Computed values

| crystal | space group | system | method | remark | result | experiment |
|---|---|---|---|---|---|---|
| (100) LaCuAuGe2 surface | I-4m2, No. 119 | 4.3-Å-thick slab | r2SCAN+rVV10+SOC | - | surface energy 1.38 J/m² | - |
| CoBiAsO5 | P-1, No. 2 | antimony dopant on a bismuth site (SbBi), on 1 of 4 sublattice sites | SCAN+rVV10 | - | net magnetic moment of the simulation cell (spin only) 12 μB; largest single-site spin moment (m_max) 2.704 μB | - |
| mercury telluride (HgTe) | F-43m, No. 216 | - | r2SCAN | - | computed HOMO-LUMO gap 0.000 eV | - |
| LiNbO3-type zinc metagermanate | R3c, No. 161 | rhodium dopant on a germanium site (RhGe), on 1 of 8 sublattice sites | evGW0@r2SCAN | - | computed HOMO-LUMO gap 1.597 eV | - |
| Pd6Ag5Sn | P2/m, No. 10 | neutral silver antisite on the palladium site (AgPd) (next to 6 Ag, 4 Pd and 2 Sn), 24 atoms per supercell | r2SCAN+SOC | - | N(E) within ~0.4 eV of E_F 0.260 states/eV per atom | - |
| (010) Pd5Ni4 surface | Immm, No. 71 | 8.0-Å-thick slab | r2SCAN | - | magnetic moment 0.61 μB/atom | - |
| SrLu2O4 | I41/amd | N substituting for O, 1 in 16 | MACE-MPA-0 (machine-learned potential) | - | energy of substitution 5.02 eV | - |
| barium hexaboride (BaB6) | Pm-3m, No. 221 | neutral missing barium atom (VBa), 56 atoms per supercell | r2SCAN | - | mean radial displacement of the defect's first coordination shell (positive outward) -0.020 Å; largest displacement of a host atom 0.021 Å | - |
| Ta5Si3N | P63/mcm, No. 193 | vanadium dopant on a tantalum site (17-fold site), with 5% vanadium | PBEsol | - | N(E) within ~0.4 eV of E_F 0.391 states/eV per atom | - |
| InSbF6 | C2/m, No. 12 | lead dopant on an indium site (PbIn), on 1 of 4 sublattice sites | r2SCAN+rVV10 | doubtful: the cells may differ in a second way, such as a distortion that only some of them made, so their differences needn't come from the stated change | energy of substitution 1.84 eV | - |
| rutile germanium dioxide | - | selenium dopant on a germanium site (SeGe), with 25% selenium | r2SCAN | - | computed largest energy gap near the Fermi level 1.857 eV; computed HOMO-LUMO gap 1.857 eV | undoped GeO2 (rutile, P42/mnm): band gap = 4.6 eV |
| (100) Ag2SnSTe2 surface | Cmc21, No. 36 | 19.9-Å-thick slab | HSE06 | - | computed lowest direct band-gap energy E_dir 0.923 eV | - |
| cubic barium disilicide | - | chromium dopant on a silicon site (CrSi), on 1 of 16 sublattice sites | r2SCAN | - | a-axis lattice constant 6.766 Å; mean distance between the dopant and its 3 nearest neighbours 2.521 Å; lattice volume change on a per-atom basis 1.127 % | - |
| δ-gallium selenide | P63mc, No. 186 | atomically thin sheet, N = 2 layers | r2SCAN+D3(BJ) | - | ionization energy 5.71 eV | GaSe (phase not stated): ionisation energy = 5.4 eV |
| Au8CuGe2 | C2/m, No. 12 | neutral nitrogen interstitial (N(i)), 33 atoms per supercell | r2SCAN+SOC | - | N(E) within ~0.4 eV of E_F 0.300 states/eV per atom | - |
| (110) PtPdCu2 surface | Fm-3m, No. 225 | 10.5-Å-thick slab | LDA | - | N(E) within ~0.2 eV of E_F 1.306 states/eV per atom | - |
| Rh7Al | Fm-3m, No. 225 | copper dopant on a rhodium site (CuRh) (next to 2 Al and 10 Rh), on 1 of 28 sublattice sites | r2SCAN+SOC | - | N(E) within ~0.4 eV of E_F 0.947 states/eV per atom | - |
| RaSrCdSb2 | Cmc21 | (110) surface, 9.4 Å film | r2SCAN | - | ionization energy 3.07 eV | - |
| RbK3In4Sb4H4 | R3m, No. 160 | - | HSE06 | - | formation energy per atom -0.33 eV/atom | - |
| BaMgAsF | - | thin (100)-oriented layer, thickness: approx. 11 Å, indexing: ordered cell | HISS | - | ionization energy 4.22 eV | - |
| LaCrOSe2 | C2/m | Pt substituting for Cr (12-fold site), 1 in 6 | r2SCAN | doubtful: it includes the strain energy of another functional's geometry | energy of substitution 3.01 eV | - |
| BaGa2B2O7 | R32, No. 155 | - | MACE-MPA-0+D3(BJ) (machine-learned potential) | - | cell volume per atom 16.0 Å³ per atom | BaGa2B2O7 (Cmcm): volume = 12.36 Å³/atom (diffraction) |
| Ti2TaMn | P4/mmm, No. 123 | - | HSE06 | - | computed energy gap 0.00 eV | - |
| (10-11) Ir3Zn2 surface | R-3m, No. 166 | 4.7-Å-thick slab | r2SCAN | - | workfunction 4.90 eV | - |